Compound & Space group & System & Theory & Remark & Result & expt. \\
\hline
lead tantalum oxide PbTa$_{2}$O$_{6}$ & Pnma, no. 62 & -0.8% uniaxial strain parallel to [001] & PBEsol & doubtful & directionally averaged hole effective mass (harmonic mean) 0.943 m0 & - \\
cubic SrTiO3 & Pm-3m & -3% biaxial strain in the (001) plane & HSE06 & - & calculated E$_{g}$ 3.20 eV & unstrained SrTiO3 (cubic perovskite, Pm-3m): band gap = 3.3 eV (indirect, approximate) \\
lead hafnium titanium oxide Pb$_{3}$HfTi$_{2}$O$_{9}$ & Cmmm, no. 65 & - & AM05 & - & electron effective mass 0.71 m0 & - \\
HfZr3CN3 & R3m & - & r2SCAN & - & enthalpy of formation -1.79 eV/atom & - \\
TaSiCSn & Pmm2, no. 25 & -1.5% [001] uniaxial strain, lateral dimensions fixed & PBEsol & - & mean density of states in a window of roughly ±0.2 eV centred on E$_{F}$ 0.638 states/eV per atom & - \\
14H-SiC & - & - & PBEsol & - & electron effective mass 0.45 m0 & SiC (α, wurtzite, P63mc): electron mass = 0.6 m_e \\
barium calcium zirconium oxide BaCaZr$_{2}$O$_{6}$ & Pmm2, no. 25 & - & MACE-MPA-0 (machine-learned potential) & - & lowest zone-center optical phonon frequency (negative if imaginary) 83.94 cm⁻¹ & - \\
SiGe & P$\bar{3}$m1, no. 164 & - & GFN1-xTB (tight binding) & - & G$_{VRH}$ 38.03 GPa; VRH-averaged elastic modulus E 98.16 GPa; elastic constant C$_{11}$ 136.8 GPa; elastic constant C$_{12}$ 55.97 GPa; elastic constant C$_{13}$ 41.13 GPa; elastic constant C$_{33}$ 153.0 GPa & - \\
zinc-blende InAs & F-43m & -2% biaxial strain in the (001) plane & PBEsol & doubtful: the smearing may have much effect on the result; without LO-TO splitting & ω$_{max}$(Γ) 215 cm⁻¹ & unstrained InAs (zinc blende, F-43m): highest zone-centre phonon = 218.7 cm⁻¹ (300 K, micro-Raman backscattering) \\
Cr2CO & P-6m2 & - & MS2 & doubtful & mean density of states in a window of roughly ±0.2 eV centred on E$_{F}$ 0.750 states/eV per atom; average Fermi velocity 3.602 10⁵ m/s & - \\
chromium manganese oxide CrMnO$_{4}$ & Cmmm, no. 65 & - & PW91 & - & calculated E$_{g}$ 0.00 eV & - \\
Cd2Br3I & P-6m2 & - & SevenNet-0 (machine-learned potential) & - & enthalpy of formation -0.78 eV/atom & - \\
LaYO3 & P3m1 & - & PBEsol & without LO-TO splitting & ω$_{max}$(Γ) 494 cm⁻¹ & - \\
Co-Ni-Cu compound CoNiCu & Cm, no. 8 & - & MACE-MPA-0 (machine-learned potential) & - & bulk modulus K 165 GPa & - \\
MgZnO2 & P3m1 & - & vdW-DF-cx & - & directionally averaged hole effective mass (harmonic mean) 1.243 m0 & - \\
Cr$_{2}$F$_{3}$Cl$_{3}$ & - & ultrathin sheet, in-plane uniaxial ε = +0.8%, ⊥ shortest lattice translation & PBEsol & - & largest on-site spin moment 2.716 μB; E(ε) − E(0) 0.202 meV atom⁻¹; uniaxial stress (tension positive) 0.385 N/m & - \\
Al$_{2}$CS & R3m, no. 160 & -3.6% equibiaxial strain in (0001), other strain components zero & PBE+D3 & doubtful & directionally averaged hole effective mass (harmonic mean) 0.514 m0 & - \\
MgLa2TiO6 & P21/c & +1.5% shear strain between [010] and [100] & PBEsol & - & electron effective mass 2.01 m0 & - \\
magnesium zinc oxide MgZn$_{3}$O$_{4}$ & Cm, no. 8 & ε$_{biax}$ = +2.4% in the (100) plane & rigid-ion Morse (force field) & - & E(ε) − E(0) 5.741 meV atom⁻¹; mean biaxial stress (tension positive) 2.731 GPa & - \\
Ga$_{4}$PAs$_{2}$Sb & I$\bar{4}$2m, no. 121 & keeping the In$_{4}$PAs$_{2}$Sb lattice & PET-OMAD-S (machine-learned potential) & without LO-TO splitting & ω$_{max}$(Γ) 251 cm⁻¹ & - \\
WMoS4 & R3m & +1.2% biaxial strain in the (0001) plane & PBE+D3(BJ) & - & a 3.193 angstrom; unit-cell parameter c 35.85 angstrom; D$_{calc}$ 6.423 g/cm3; mean nearest-neighbor separation 2.411 angstrom; minimum distance from S to its nearest neighbors 2.407 angstrom; d$_{max}$ from S to its first coordination shell 2.415 angstrom & - \\
In2TeS & Fmmm & +0.5% biaxial strain in the (001) plane & PBEsol & - & atomic volume 28.2 Å³/atom & - \\
CrW$_{3}$C$_{2}$N$_{2}$ & Fmm2, no. 42 & ε$_{biax}$ = -1.2% in the (001) plane & WC & - & mean density of states in a window of roughly ±0.2 eV centred on E$_{F}$ 0.368 states/eV per atom & - \\
double perovskite Ba$_{2}$NiMoO$_{6}$ & - & - & PBE+U & - & enthalpy of formation -2.52 eV/atom & - \\